compound, space group, system, observed, theory, remark, result
L10 PdCo, -, -, -, SCAN, doubtful: it includes the strain energy of another functional's geometry, formation energy from the elements 0.01 eV atom⁻¹
YLiNCl, "R3m, No. 160", -, -, DFT (LDA), doubtful: it includes the strain energy of another functional's geometry, formation energy from the elements -1.82 eV atom⁻¹
Sc3AlN4, Cmmm, +2% uniaxial strain along [001], -, DFT (PBE), -, volume per atom 11.0 Å³ per atom
CoSe, "P6_3/mmc, No. 194", -, -, DFT (PBE), doubtful, average Fermi velocity 3.221 10⁵ m/s
Co9Mo, "P-6m2, No. 187", -, -, DFT (r2SCAN), -, "near-Fermi-level density of states (DOS, window half-width ≈ 0.2 eV) 0.842 states/eV per atom; spin polarisation of the electronic states near the Fermi level -54.45 %; largest local spin magnetic moment μ_spin 1.934 μB"
Rb2SrPbBr6, P21/c, -1.2% uniaxial strain along [100], -, PBE0@PBE, -, calculated bandgap 4.04 eV
ZnSiN2, "P3m1, No. 156", -, -, DFT (PBE), -, volume per atom 10.8 Å³ per atom
AgSbSe2, "P4/mmm, No. 123", under uniaxial strain of +1.5% in the [110] direction, "unstrained AgSbSe2 (halite, Fm-3m): density = 6.6 g/cm³", DFT (r2SCAN), -, cell parameter a 4.113 Å; lattice constant c 5.607 Å; ρ 6.786 g cm⁻³; mean nearest-neighbour (NN) spacing 2.804 Å; smallest first-neighbour distance of silver 2.804 Å; d_max from Ag to its first coordination shell 2.935 Å
WTiZnO6, "Cm, No. 8", under uniaxial strain of -1% in the [100] direction, -, DFT (PBE), -, CBM effective mass 1.52 m0
In2Te3, -, nanosheet, -, HSE06+D3(BJ), -, electron affinity (EA) 3.98 eV
TiMgO3, "C2/m, No. 12", (001) plane strained biaxially by +1%, -, MACE-MPA-0+D3(BJ) (machine-learned potential), -, E_strain 1.894 meV atom⁻¹; mean in-plane stress σ_∥ (positive = tensile) 2.725 GPa
α-Tl, -, -, "volume = 28.04 Å³/atom (5 K, diffraction)", DFT (LDA), -, volume per atom 27.1 Å³ per atom
ScAlP2, P3m1, -, -, GW (G0W0 from PBE), -, calculated bandgap 2.57 eV
Mo3Hf3CN5, "P3m1, No. 156", -, -, revTPSS, -, "near-Fermi-level density of states (DOS, window half-width ≈ 0.4 eV) 0.493 states/eV per atom"
ordered Ge0.375Si0.625, "Amm2, No. 38", (100) plane strained biaxially by +1%, -, DFT (PBE), -, harmonic mean of the directional hole effective masses 0.143 m0; E_strain 2.411 meV atom⁻¹; mean in-plane stress σ_∥ (positive = tensile) 1.762 GPa
Al2GaAs3, "P3m1, No. 156", under uniaxial strain of -1.6% in the [1-100] direction, -, HSE06@PBE, -, calculated minimum direct energy gap 1.878 eV